Cd₂WNbN₄ [P6̄m2], pressure: 7.5 GPa by PBEsol => optical reflectance for 589 nm light 34.45 %, index of refraction at 589 nm 3.460, extinction coefficient k at 589 nm 1.106, index of refraction at 193 nm 2.519, extinction coefficient k at 193 nm 2.509
AgSnSb [F4̄3m] by HSE06 => calculated energy gap 0.0 eV
YPtP [P6̄m2] by PBEsol => θ_D^el 305.1 K
Ru₃OsTe₄Se₄ [C2/m] by HSE06 => calculated minimum direct energy gap 0.913 eV
MnCu₄Hg₅ [P4/mmm], (001) plane strained biaxially by +2.4%, remaining dimensions unchanged by vdW-DF2 => electronic density of states near the Fermi level (within about 0.2 eV) 0.377 states/eV per atom, spin polarization near the Fermi level -24.57 %, max. atomic spin moment m_s 3.976 μB
Mn₅ZnGa₄ [P4/mmm], biaxial ε_∥ = +1.6%, (001) plane by SOGGA11 => magnetization M 1.2 μB/atom
CuZn₅O₆ [P3m1] by MACE-MPA-0 (machine-learned potential) => formation energy from the elements -1.4 eV per atom
Cu4ZnHgGe2S2Se6 [Cm], +1.5% biaxial strain in the (001) plane by r²SCAN => ΔE vs. the undeformed cell 3.369 meV per atom, mean in-plane stress (negative in compression) 1.721 GPa
α′-Ag3In [Pm-3m], +3.6% uniaxial strain along [111] by LAK => electronic density of states near the Fermi level (within about 0.2 eV) 0.287 states/eV per atom, mean Fermi speed 12.83 10⁵ m/s
CeNiCd [P6̄2m] by HSE06 => volume 20 Å3/atom
WRh₃ [Pm3̄m] by mBEEF => volume 14 Å3/atom; vs experiment: WRh3 (P63/mmc): volume = 14.00 Å³/atom (diffraction)
Co₄PtNi₄ [I4/mmm] by PBEsol => formation energy from the elements 0.0 eV per atom
hexagonal lanthanum oxysulfide by B3PW91 => calculated minimum direct energy gap 4.927 eV
Y2CBrCl [Cm], R3m order by PET-OMAD-S+D3(BJ) (machine-learned potential) => volume 21 Å3/atom
TaPt₂SSe₅ [P3m1] by rVV10 (remark: without LO-TO splitting) => highest Γ-point phonon frequency 301 cm⁻¹
BeCdZnSe₃ [Imm2], -1.2% axial strain in the [010] direction by MACE-MPA-0 (machine-learned potential) => ΔE vs. the undeformed cell 0.799 meV per atom, stress along the uniaxial loading direction (positive for tension) -0.921 GPa
BaFeSbO₆ [P312] by PBEsol+SOC => magnetization M 0.3 μB/atom
SrCu₂GeSb₂ [P3̄m1] by TM => electronic density of states near the Fermi level (within about 0.2 eV) 0.128 states/eV per atom
Gd₃TiO [P4̄m2] by PBEsol+DMFT => largest long-lived d-shell local moment in the paramagnetic state 0.605 μB, instantaneous d-shell moment (maximum over sites) 1.753 μB, ratio of the quasiparticle effective mass to the band mass 1.308
BaCaZnBi₂ [Cmc2₁] by MACE-MPA-0 (machine-learned potential) => lowest zone-center optical phonon frequency (negative if imaginary) 39.16 cm⁻¹
RuCu₃Al₃ [R3m], -1% axial strain in the [112̄0] direction by r²SCAN => volume 13 Å3/atom
Al₂NP [R3m], pressure: 8 GPa by PBEsol => volume 14 Å3/atom
Co4ZnAl3 [P4/mmm] by PET-OMat-S (machine-learned potential) => bulk modulus K 172 GPa
LiBSe2 [I-42d] by PET-OMat-S (machine-learned potential) => modulus of rigidity (Hill average) 25.73 GPa, Young's modulus (Voigt–Reuss–Hill average) 66.43 GPa, C11 96.97 GPa, C12 25.41 GPa, C13 43.52 GPa, C33 62.09 GPa